Computed values

Within RPBE, CsPbCl3 [Pm-3m, no. 221] (at the lattice parameters of CsPbBr3) is found to have a calculated smallest direct gap of 2.851 eV.
Ba2ScNbO6 [P4/mmm, no. 123] was studied in MACE-MPA-0 (machine-learned potential), where its energy of formation equals -3.17 eV/atom.
Within GW (G0W0 from PBE), TlAlSe2 [I4/mcm] (+2.25% biaxial strain in the (100) plane, other dimensions held) is found to have a calculated band gap of 1.27 eV.
Within MACE-MPA-0 (machine-learned potential), KLaRu2O6 [Amm2, no. 38] (ε_biax = +3.6% in the (001) plane, all other strains zero) is found to have an energy relative to the unstrained cell of 34.55 meV/atom and a mean in-plane stress, positive in tension of 11.33 GPa.
CdZn2SeTe2 [P3m1, no. 156] was studied in Stillinger-Weber (force field), where its elastic constant C44 equals 23.82 GPa, its Poisson's ratio (Hill average) equals 0.314, its longitudinal speed of sound in a polycrystal equals 3.903 km/s, its transverse speed of sound in a polycrystal equals 2.033 km/s and its elastic Debye temperature equals 222.9 K.
B2NP [Amm2] was studied in DFT-LDA (remark: doubtful: it includes the strain energy of another functional's geometry), where its energy of formation equals -0.30 eV/atom.
Within DFT (PBEsol), h-WO3 [P6/mmm, no. 191] (+1.6% [0001] uniaxial strain, lateral dimensions fixed) is found to have an energy relative to the unstrained cell of 6.466 meV/atom and a uniaxial stress, positive in tension of 8.755 GPa.
Ag2In2SnSb [P-4m2, no. 115] was studied in DFT (PBE), where its calculated band gap equals 0.00 eV.
SnPb3Te4 [Pm-3m, no. 221] was studied in GFN1-xTB (tight binding) (remark: without LO-TO splitting), where its top optical phonon equals 136 cm-1. Measurements on Sn0.25Pb0.75Te (alloy, Fm-3m) find a highest zone-centre phonon of 35.7 cm⁻¹ (film, 300 K, infrared reflectivity).
Nb4TaN5 [I4/mmm] was studied in DFT (PBE), where its volume equals 10.8 Å³/atom.
Within PET-OMAD-S+D3(BJ) (machine-learned potential), Ge2SiN4 [Cc, no. 9] (+1.2% (001) biaxial strain) is found to have a volume of 10.7 Å³/atom.
Ga3P2As [P-3m1, no. 164] was studied in GFN1-xTB (tight binding), where its volume equals 18.9 Å³/atom.
Ru4GeSi3 [R3] (-1% biaxial strain in the (0001) plane) was studied in DFT (PBEsol), where its lattice constant a equals 6.590 Å, its lattice constant c equals 8.308 Å, its density equals 8.946 g/cm³, its mean distance to the nearest neighbour equals 2.387 Å, its shortest distance from Si to its first shell of neighbours equals 2.375 Å and its longest distance from Si to its first shell of neighbours equals 2.981 Å.
HfZrTi2Mo2N6 [Pm, no. 6] (-1% (001) biaxial strain) was studied in DFT (PBE), where its calculated band gap equals 0.00 eV.
Within r2SCAN meta-GGA, LuGaO3 [C2/m, no. 12] is found to have a mean electron mass of 0.36 m_e.
FeNi2ZnAl2 [Pm, no. 6] (under uniaxial strain of +1% in the [001] direction) was studied in DFT (PBE), where its lattice constant a equals 6.377 Å, its lattice constant b equals 2.915 Å, its lattice constant c equals 8.176 Å, its density equals 6.715 g/cm³, its mean distance to the nearest neighbour equals 2.474 Å and its shortest distance from Al to its first shell of neighbours equals 2.438 Å.